According to DFT-r2SCAN, Pt<sub>2</sub>RhO<sub>6</sub> (space group P4<sub>2</sub>/mnm, no. 136) has a total magnetic moment per atom of 0.00 Bohr magnetons per atom.

According to DFT-r2SCAN, K<sub>2</sub>In<sub>3</sub>Sn<sub>2</sub>B<sub>4</sub>N<sub>4</sub> (space group P-6m2, no. 187) has an average volume per atom of 22.0 A^3/atom.

According to r2SCAN+rVV10, the (110) surface of K2SbOF5 (space group Cm) has a surface formation energy of 0.32 J m⁻².

According to r2SCAN+U+rVV10, copper pyrovanadate (space group C2, no. 5) has a heat of formation of -1.73 eV per atom.

At the r2SCAN+rVV10 level, the (110) surface of LiMgMnIn<sub>13</sub>GaAs<sub>16</sub> (space group C2, no. 5) shows a surface formation energy of 0.71 J m⁻².

At the DFT-HSE06 level, Cu<sub>4</sub>ZrTe<sub>4</sub> (space group I-42m, no. 121) shows a calculated E<sub>g</sub> (direct) of 2.18 eV.

According to r2SCAN+rVV10, K<sub>2</sub>SnTe<sub>5</sub> (space group I4/mcm, no. 140) has a shear modulus of 13 GPa and a Young's modulus of 33 GPa.

At the r2SCAN+rVV10 level, the (0001) surface of Si<sub>3</sub>O<sub>3</sub>(PO<sub>4</sub>)<sub>2</sub> (space group P-3c1, no. 165) (another cut) (remark: may be polar) shows a surface formation energy of 2.84 J m⁻².

At the RPBE level, the (011) surface of Co<sub>3</sub>NiGe<sub>4</sub> (space group Pm, no. 6) shows a RPBE adsorption energy of H of -0.34 eV, a RPBE adsorption energy of S of -1.03 eV and a difference in energy of adsorption (H minus S) at the GGA-RPBE level of 0.69 eV.

According to DFT-r2SCAN, the (100) surface of anatase-type ZrO2 (space group I41/amd) has a surface formation energy of 1.07 J m⁻². Experiment gives ZrO2 (monoclinic, P21/c) a mean surface energy of 3.4 J/m² (surface enthalpy, anhydrous surface, averaged over facets, calorimetry on nanoparticles).

At the r2SCAN+rVV10 level, La<sub>4</sub>AsP<sub>3</sub> (space group Pm-3m, no. 221) shows a shear modulus of 48 GPa and a Young's modulus of 118 GPa.

At the DFT-HSE06 level, PbZnAlF<sub>7</sub> (space group C2/c, no. 15) shows a calculated E<sub>g</sub> (direct) of 7.14 eV.

According to DFT-HSE06, CuMgAlS<sub>3</sub> (space group C222<sub>1</sub>, no. 20) has a heat of formation of -1.13 eV per atom.

At the r2SCAN+rVV10 level, tin(II) telluride (space group I4/m, no. 87) shows a shear modulus of 14 GPa and a Young's modulus of 34 GPa. When SnTe (Fm-3m) is measured, the shear modulus is 20.8 GPa (isotropic average of measured elastic constants) and the Young's modulus is 51.2 GPa (ultrasonic pulse echo).

At the r2SCAN+rVV10 level, the (0001) surface of Dy<sub>3</sub>CdO<sub>2</sub>(BH<sub>4</sub>)<sub>2</sub>Br<sub>4</sub>F (space group P3, no. 143) shows a surface formation energy of 0.11 J m⁻².

At the DFT-HSE06 level, B<sub>2</sub>AsP (space group Pna2<sub>1</sub>, no. 33) shows a calculated E<sub>g</sub> (direct) of 1.82 eV and a calculated E<sub>gap</sub> with SO coupling of 1.78 eV.

According to DFT-r2SCAN, Ti<sub>4</sub>GeO<sub>10</sub> (space group I4<sub>1</sub>/a, no. 88) has a heat of formation of -3.00 eV per atom.

At the DFT-r2SCAN level, the (110) surface of YRh<sub>2</sub>B<sub>2</sub> (space group Fddd, no. 70) shows a surface formation energy of 1.73 J m⁻².

According to DFT-r2SCAN, Ca<sub>3</sub>CuGa<sub>2</sub>P<sub>3</sub>S (space group R3m, no. 160) (no spin) has a volumetric mass density of 3.59 g/cc and an atomization energy per atom of 4.04 eV per atom.

According to DFT-r2SCAN, PbScAlS<sub>4</sub> (space group P2<sub>1</sub>, no. 4) has a total magnetic moment per atom of 0.00 Bohr magnetons per atom.

According to r2SCAN0, AgAl<sub>7</sub>F<sub>24</sub> (space group P-1, no. 2) (remark: the magnetic order is undecided) has a largest local moment of 1.16 Bohr magnetons, a volume magnetization μ<sub>0M</sub> of 0.07 T and an energy advantage of parallel spin alignment over the best alternative arrangement of 0.0 meV per magnetic atom.

At the DFT-r2SCAN level, the (10-10) surface of Ni<sub>5</sub>CuGe<sub>3</sub> (space group P6<sub>3</sub>/mcm, no. 193) (no spin) shows a surface formation energy of 1.28 J m⁻².

At the r2SCAN+rVV10 level, the (102) surface of Cu3AsS4 (space group I-42m) shows an E<sub>vac</sub> − E<sub>F</sub> of 5.56 eV.

At the DFT-r2SCAN level, Y<sub>2</sub>Hf<sub>2</sub>Mo<sub>7</sub>O<sub>28</sub> (space group C2/c, no. 15) shows a heat of formation of -2.63 eV per atom.

According to DFT-HSE06, PmScO<sub>3</sub> (space group Pnma, no. 62) (remark: 4f levels left out) has a calculated energy band gap of 6.20 eV.

According to DFT-PBEsol, B2 iron monosilicide has a B<sub>0</sub> of 262 GPa. When it is measured, the bulk modulus is 225 GPa (powder, experimental equation of state to 67 GPa).

According to DFT-r2SCAN, Ru<sub>2</sub>B (space group P-6m2, no. 187) has a shear modulus of 163 GPa and a Young's modulus of 418 GPa.

At the DFT-r2SCAN level, Cr<sub>2</sub>Zr<sub>2</sub>GeO<sub>12</sub> (space group Pbcn, no. 60) shows a shear modulus of 25 GPa and a Young's modulus of 62 GPa.

At the DFT-HSE06 level, defect chalcopyrite zinc gallium selenide (space group I-4, no. 82) shows a calculated energy band gap of 2.57 eV. Experimentally, ZnGa2Se4 (I-4) has a band gap of 2.2 eV (defect chalcopyrite, 298 K, approximate).

According to r2SCAN+rVV10, Pr<sub>3</sub>RhTe<sub>4</sub> (space group P3<sub>2</sub>, no. 145) has a volumetric mass density of 7.52 g/cc and a decomposition energy (negative if stable) of -41 meV atom⁻¹.

At the DFT-r2SCAN level, TiV<sub>2</sub>O<sub>7</sub> (space group C2/c, no. 15) shows a volumetric mass density of 2.41 g/cc, a decomposition energy (negative if stable) of 22 meV atom⁻¹ and an atomization energy per atom of 6.12 eV per atom.

According to DFT-r2SCAN, the (411) surface of Si<sub>3</sub>As<sub>2</sub>H<sub>6</sub> (space group I-43m, no. 217) has a surface formation energy of 0.02 J m⁻².